Calculations on the (11-20) surface of SrCdSnH2 in P3m1 (14.2 Å film) with DFT (PBEsol) yield an E_vac − E_CBM of 3.88 eV.
Calculations on Ta3WMo2 intermetallic in Amm2 with MACE-MPA-0 (machine-learned potential) yield an enthalpy of formation of -0.09 eV per atom.
As measured, bulk InS (Pnnm) has a band gap of 1.9 eV (single crystal, 300 K, optical measurements). Calculations on a two-dimensional structure of InS (indium(II) sulfide) in P6_3/mmc (1 layer) with r2SCAN+rVV10 yield a computed band-gap energy of 2.30 eV.
Measurements on RuSi (Pm-3m) find a = 2.909 Å (CsCl type) and a density of 8.5 g/cm³ (β, B2). Calculations on CsCl-type ruthenium monosilicide with DFT-LDA yield an a of 2.893 Å, a ρ of 8.856 g/cm3, an average distance from each atom to its closest neighbor of 2.506 Å and a minimum interatomic distance of 2.506 Å.
Calculations on BaSnGe2 (barium tin germanide) in Cmcm with PET-MAD-S 1.6 (machine-learned potential) yield an enthalpy of formation of -0.39 eV per atom.
Calculations on a (100) slab of ScTaO4 (scandium orthotantalate) in Cmmm (6.7 Å film) with r2SCAN meta-GGA yield an ionization potential (IP) of 7.27 eV.
With HSE06@PBE, we obtain for the C_N defect (site 3 of 8) in Ge2SiN4 in Pm (1 in 16) a computed max. energy gap near EF of 2.113 eV, a computed E_LUMO − E_HOMO of 2.032 eV, a total spin magnetic moment of the cell of 1 Bohr magnetons and a maximum local spin moment of 0.243 Bohr magnetons.
Calculations on a neutral Si vacancy (next to 1 Ge, 4 Si and 5 W) in W3MoGeSi7 in I4mm (24-atom cell) with r2SCAN meta-GGA yield a near-Fermi-level density of states (DOS, window half-width ≈ 0.4 eV) of 0.316 states/eV per atom.
When SnO2 (P42/mnm) is measured, the band gap is 3.5 eV (approximate). Calculations on rutile tin(IV) oxide in P4_2/mnm with DFT (PBEsol) yield a computed band-gap energy of 1.01 eV.
Calculations on Y3Sc4N7 (yttrium scandium nitride) in R3m with r2SCAN+D3(BJ)-ATM yield a computed max. energy gap near EF of 0.345 eV and a computed E_LUMO − E_HOMO of 0.345 eV.
With r2SCAN+rVV10, we obtain for a CoPtGeSi(010) slab in Pmc2_1 (18.1 Å film) a workfunction of 4.72 eV.
Calculations on a Ti3CN2(001) slab in Immm (18.0 Å film) with DFT (PBEsol) yield a surface energy γ of 2.96 J m⁻².
With DFT (PBE), we obtain for the Ga_Ge defect in GeSi2C2Sn in P3m1 (1 in 4) an a of 3.504 Å, a lattice constant c of 8.889 Å, an average distance from the dopant site to its 3 nearest neighbors of 2.314 Å and a lattice volume change on a per-atom basis of -0.257 %.
With DFT-LDA, we obtain for the Cd_Al defect (site 1 of 4) in RhCo3Ni4Al8 intermetallic in P4/mmm (6.25% Cd) an a of 2.827 Å, a lattice constant c of 23.19 Å, an average distance from the dopant site to its 14 nearest neighbors of 2.704 Å and a lattice volume change on a per-atom basis of 1.568 %.
Calculations on YScInN3 in Imm2 with r2SCAN meta-GGA yield an enthalpy of formation of -1.35 eV per atom.
Calculations on the neutral V_O defect in Ge2CO2 in I-4m2 (under -0.5% of biaxial strain in the (001) plane (on the ordered crystal's own axes), 25-atom cell) with DFT-LDA yield a computed max. energy gap near EF of 1.181 eV and a computed E_LUMO − E_HOMO of 1.181 eV.
With rev-vdW-DF2, we obtain for a two-dimensional structure of MnGeCl6 in R3 (2 layers) a net magnetic moment μ of 0.62 μB/atom.
Experimentally, Si0.5Ge0.5 (alloy, amorphous) has an optical gap of 1.43 eV (film, hydrogenated a-Si,Ge:H, about 50 at.% Ge, magnetron sputtered, Tauc plot). With PBE0@PBE, we obtain for SiGe in Ama2 a computed band-gap energy of 1.64 eV.
Calculations on the Mn_Mg defect in MgNi2Ga intermetallic in Fm-3m (1 in 8) with r2SCAN meta-GGA yield a near-Fermi-level density of states (DOS, window half-width ≈ 0.4 eV) of 0.517 states/eV per atom, a spin polarisation in the vicinity of the Fermi level of -19.29 %, a total spin magnetic moment of the cell of 6.91 Bohr magnetons and a maximum local spin moment of 3.711 Bohr magnetons.
With r2SCAN meta-GGA, we obtain for Sb substituting for Te (next to 6 Ge) in Ge2As2Te5 in P-3m1 (1 in 20) a computed E_LUMO − E_HOMO of 0.000 eV.
With SevenNet-l3i5+D3(BJ) (machine-learned potential), we obtain for CdInAlO4 (cadmium indium aluminum oxide) in R3m a G_VRH of 34.55 GPa, an E_VRH of 96.56 GPa, a single-crystal elastic constant C11 of 208.4 GPa, a single-crystal elastic constant C12 of 118.1 GPa, a single-crystal elastic constant C13 of 122.3 GPa and a single-crystal elastic constant C33 of 290.1 GPa.
In the lab, the (111) surface of Pd (Fm-3m) shows a work function of 5.67 eV ((111) face, from a review of measurements). With DFT (PBE), we obtain for the (111) surface of Pd in Fm-3m (9.1 Å film) a workfunction of 5.28 eV.
With DFT-LDA, we obtain for a two-dimensional structure of TiS2 (titanium disulphide) in P6_3/mmc (2 layers) a cleavage energy of 0.32 J m⁻².
Experimentally, the (110) surface of GaAs (F-43m) has an electron affinity of 4.07 eV (single crystal, (110) face, photoelectric threshold minus gap). Calculations on a zinc-blende gallium monoarsenide(110) slab in F-43m (18.1 Å film) with DFT (PBEsol) yield an E_vac − E_CBM of 4.12 eV.